Calculated properties

- C [R$\bar{3}$m], at 3 GPa: LDA volume 8.3 Å³/atom; vs lab value: C (Fd-3m) at ambient pressure: volume 5.67 Å³/atom (323 K, diffraction)
- ZnTe [F$\bar{4}$3m], at 2 GPa: PBEsol volume 27.0 Å³/atom; vs lab value: ZnTe (F-43m) at ambient pressure: volume 28.08 Å³/atom (diffraction)